Simulation summary

Calculations on rock-salt sodium fluoride (Fm-3m, No. 225) (+1% biaxial strain in (001), no Poisson relaxation) with PBEsol yield an average nearest-neighbor distance ⟨dNN⟩ of 2.323 angstrom, a shortest bond length from F to its first coordination sphere of 2.323 angstrom and a distance from fluorine to the furthest atom in its first coordination sphere of 2.346 angstrom.
Calculations on potassium zinc antimonide (KZnSb) (P-6m2, No. 187) ((0001) plane strained biaxially by +1.5%) with GW (G0W0@PBE) yield a calculated band-gap energy of 0.96 eV.
With PBEsol, we obtain for HfTaCN (P4/mmm) an a of 3.153 angstrom, a length of lattice vector c of 4.492 angstrom, a ρ of 14.33 g/cm3 and an average nearest-neighbor distance ⟨dNN⟩ of 2.229 angstrom.
Calculations on antiperovskite Ca3PbO (Pm-3m, No. 221) with LAK yield an atomic volume of 23.4 Å3/atom. In the lab, Ca3PbO (Pm-3m) shows a volume of 22.77 Å³/atom (diffraction).
With PBEsol, we obtain for CsCl-type TiOs a Drude ħω_p (rms average over x, y and z) of 4.650 eV, a directionally averaged resistivity–mean free path product of 18.18 10⁻¹⁶ Ω m², a Voigt-Reuss-Hill Poisson ratio ν_VRH of 0.274, a longitudinal sound speed in the polycrystalline material of 5.756 km s⁻¹, a polycrystalline transverse sound velocity of 3.210 km s⁻¹ and a θD from the mean sound velocity of 437.9 K.
With PBE, we obtain for hafnium titanium nitride (Hf2TiN3) (P-3m1, No. 164) an atomic volume of 10.9 Å3/atom.
Calculations on Ti2VCN2 (I4mm, No. 107) with SevenNet-l3i5 (machine-learned potential) yield a polycrystalline shear modulus in the Voigt-Reuss-Hill approximation of 142.8 GPa, a Young's modulus E in the Hill approximation of 362.5 GPa, a C11 of 404.2 GPa, a C12 of 173.5 GPa, a C13 of 161.7 GPa and a C33 of 585.0 GPa.
With PBEsol, we obtain for InAl3As4 (P-43m) a bulk modulus of 68 GPa.